According to TPSS, dinickel boride (space group No. 140) (-1.2% strain applied along the [001] axis) has a density of states within about 0.2 eV of the Fermi level of 0.617 states/eV per atom. At the LAK level, CoPtSi<sub>4</sub> (space group No. 123) (at 12 gigapascals) shows a density of states within about 0.2 eV of the Fermi level of 0.208 states/eV per atom. According to OFR2, Heusler MnCo<sub>2</sub>Ge (+1.6% strain applied along the [111] axis) has a density of states within about 0.2 eV of the Fermi level of 0.320 states/eV per atom, a mean Fermi velocity of 5.094 10⁵ m/s, a spin polarisation near the Fermi level of 96.63 %, a largest spin moment on one atom of 3.087 μB, an energy relative to the unstrained cell of 2.812 meV/atom and a uniaxial stress, positive in tension of 5.385 GPa. Experiment gives unstrained MnCo2Ge (Fm-3m) an ordered moment of 3.61 μB (for Mn, spin moment, neutron scattering). According to AM05+SOC, lanthanum aluminum germanide (space group No. 187) has a density of states within about 0.2 eV of the Fermi level of 0.191 states/eV per atom. At the LDA level, B2 TiRu (space group Pm-3m) (+6.75% shear strain between [001] and [110]) shows a density of states within about 0.2 eV of the Fermi level of 0.260 states/eV per atom, a mean Fermi velocity of 7.394 10⁵ m/s, an energy relative to the unstrained cell of 18.55 meV/atom and a shear stress of 6.495 GPa. According to LAK, Zr<sub>2</sub>CuSn (space group No. 123) (in the unit cell of Ti<sub>2</sub>CuSn) has a density of states within about 0.2 eV of the Fermi level of 0.750 states/eV per atom. According to r2SCAN, Y<sub>2</sub>VPt<sub>3</sub> (space group No. 166) has a density of states within about 0.2 eV of the Fermi level of 0.745 states/eV per atom, a spin polarisation near the Fermi level of 30.87 % and a largest spin moment on one atom of 2.081 μB. At the LDA level, SrPdSb (space group No. 187) (+2% strain applied along the [1-100] axis) shows a density of states within about 0.2 eV of the Fermi level of 0.507 states/eV per atom, a mean Fermi velocity of 5.784 10⁵ m/s, an energy relative to the unstrained cell of 3.105 meV/atom and a uniaxial stress, positive in tension of 1.864 GPa. According to MS-PBEl, BaMg (space group No. 221) has a density of states within about 0.2 eV of the Fermi level of 0.846 states/eV per atom and a mean Fermi velocity of 5.051 10⁵ m/s. At the N12 level, MgIn8 (space group I4/mmm) (remark: doubtful) shows a density of states within about 0.2 eV of the Fermi level of 0.410 states/eV per atom. At the r2SCAN-L level, LaAu<sub>5</sub> (space group No. 123) shows a density of states within about 0.2 eV of the Fermi level of 0.350 states/eV per atom. According to r2SCAN, SnGe<sub>4</sub>C (space group No. 119) (+0.75% isotropic strain within the (001) plane) (remark: doubtful: the average over energy may be far from the value at the Fermi level itself, and can even change the other way) has a density of states within about 0.2 eV of the Fermi level of 0.164 states/eV per atom. At the r2SCAN level, NbTa<sub>2</sub>Mo<sub>3</sub> (space group No. 35) shows a density of states within about 0.2 eV of the Fermi level of 0.725 states/eV per atom, a Drude plasma energy (mean over directions) of 6.955 eV and a resistivity times mean free path, ρλ (mean over directions) of 7.106 10⁻¹⁶ Ω m². According to rSCAN, dicopper tin trisulfide (space group No. 44) (-1% isotropic strain within the (001) plane) has a density of states within about 0.2 eV of the Fermi level of 0.039 states/eV per atom. According to PBEsol, Hf<sub>2</sub>CuNi (space group No. 38) has a density of states within about 0.2 eV of the Fermi level of 0.979 states/eV per atom, a mean Fermi velocity of 2.237 10⁵ m/s, a Drude plasma energy (mean over directions) of 2.873 eV and a resistivity times mean free path, ρλ (mean over directions) of 16.20 10⁻¹⁶ Ω m². According to BEEF-vdW, rhombohedral lanthanum iron oxide (-2.4% isotropic strain within the (0001) plane) has a density of states within about 0.2 eV of the Fermi level of 0.567 states/eV per atom, a spin polarisation near the Fermi level of -61.55 % and a largest spin moment on one atom of 2.876 μB. In the lab, unstrained LaFeO3 (Pnma) shows an ordered moment of 4 μB (for Fe, 290 K, neutron powder diffraction). According to PBEsol, Cr<sub>2</sub>Mn<sub>3</sub>Al (space group No. 123) (-1.5% isotropic strain within the (001) plane) has a density of states within about 0.2 eV of the Fermi level of 0.690 states/eV per atom, an energy relative to the unstrained cell of 8.543 meV/atom and a mean in-plane stress, positive in tension of -8.165 GPa. At the LDA (VWN) level, bismuth oxytelluride (space group No. 139) ((110) biaxial strain, ε<sub>∥</sub> = +1.6%, ε<sub>⊥</sub> = 0) shows a density of states within about 0.2 eV of the Fermi level of 0.079 states/eV per atom. At the HSE03+SOC level, Ta<sub>4</sub>CoSi (space group No. 97) (-0.8% strain applied along the [110] axis) shows a density of states within about 0.2 eV of the Fermi level of 0.721 states/eV per atom, an energy relative to the unstrained cell of 1.040 meV/atom and a uniaxial stress, positive in tension of -2.627 GPa. At the PBEsol level, CaAg<sub>2</sub>Cu<sub>4</sub> (space group No. 139) shows a density of states within about 0.2 eV of the Fermi level of 0.347 states/eV per atom. According to OFR2, Ru<sub>2</sub>CoAl<sub>3</sub> (space group No. 123) has a density of states within about 0.2 eV of the Fermi level of 0.655 states/eV per atom. At the LDA level, WSi (space group No. 129) shows a density of states within about 0.2 eV of the Fermi level of 0.240 states/eV per atom and a mean Fermi velocity of 4.754 10⁵ m/s. At the HISS level, La<sub>3</sub>Te<sub>2</sub>S (space group No. 164) (at 4 gigapascals) shows a density of states within about 0.2 eV of the Fermi level of 0.486 states/eV per atom. At the HSE06 level, A15 Nb3Ge (space group Pm-3n) (-1.5% uniaxial strain along [001]) shows a density of states within about 0.2 eV of the Fermi level of 0.889 states/eV per atom.